Simulation summary

crystal	symmetry	case	functional	calculated band gap [eV]	experimental value
monoclinic C6H5NSe3	P21/m, No. 11	1 GPa	DD-PBE0	1.52	-
orthorhombic Ge2H6O2S	Cmcm, No. 63	-2.25% strain along [010], no Poisson relaxation	DD-r2SCANH	5.80	-
orthorhombic CoTiSi	Pnma, No. 62	uniaxially strained by -2% along [100]	r2SCAN	0.00	-
rhombohedral MoV3Ti2	R-3m, No. 166	-	r2SCAN	0.00	-
orthorhombic PtMo3B4	Pmmm, No. 47	uniaxially strained by +1.5% along [100]	rSCAN	0.00	-
V2WSi6	C222	-	HSE06	0.00	-
monoclinic C7H5P	Pc, No. 7	-	rVV10	2.59	-
trigonal MgS	P3m1, No. 156	-	PBEsol	3.32	-
orthorhombic CuPtCo2	Pmmm, No. 47	-	LDA	0.00	-
AuAg2SnBi	P3m1	-	HSE06	0.00	-
Ca3Nb2O8	R-3m	-	PBEsol0	6.37	-
orthorhombic ZnPb3SSe3	Amm2, No. 38	-	HSE06	1.01	-
tetragonal CuCoO4	I41md, No. 109	16 GPa	LDA	0.00	-
orthorhombic AlIn2AsSb2	F222, No. 22	-	HSE06	0.00	-
rhombohedral ordered Sn0.5Si1.5O3	R3, No. 146	ordering with R3 symmetry, 46% of pairs unlike	mBJ	2.59	-
tetragonal CdLi2SiTe4	I-42m, No. 121	uniaxially strained by -1.5% along [001]	PBEsol+D3	1.32	-
Pt4Ni3	R3	no spin	rVV10	0.00	-
cubic ZnPdZrMg	F-43m, No. 216	-	M06-SX	0.00	-
Cs2BaO2	P-1	-	HSE06	2.33	-
tetragonal TlHg2LiS4	I-42m, No. 121	-	r2SCANh	1.32	-
monoclinic W2MoInSe3	P21/m, No. 11	-	OFR2	0.00	-
tetragonal GaKSe2	I-42d, No. 122	-	DD-r2SCANH	3.34	-
monoclinic Hg2Cs2S3	C2/m, No. 12	-	PBEsol+D3(BJ)	0.59	-
TaNb2MoS8	P-6m2	-	r2SCAN+rVV10	0.00	-
orthorhombic B6NP5	Pmm2, No. 25	biaxially strained by -1.5% in the (001) plane	DD-RSH-CAM	1.70	-
monoclinic Pt2PdCo2	C2/m, No. 12	-	PBEsol	0.00	-
monoclinic NiPS3	C2/m, No. 12	uniaxially strained by +1% along [100]	LDA	0.23	unstrained NiPS3 (monoclinic layered, C2/m): band gap 1.8 eV (single crystal, spectroscopic ellipsometry)
orthorhombic As	Imma, No. 74	-	rev-vdW-DF2	0.00	As (grey amorphous): band gap 1.2 eV (300 K)
MgLaCu2	Fm-3m	-	r2SCAN	0.00	-
cubic AgTi	Fd-3m, No. 227	-	HSE12s	0.00	-
orthorhombic PbRh2As	Pmc21, No. 26	-	HSE06	0.00	-
monoclinic Ga6ZrMg	Cm, No. 8	-	PBEsol	0.00	-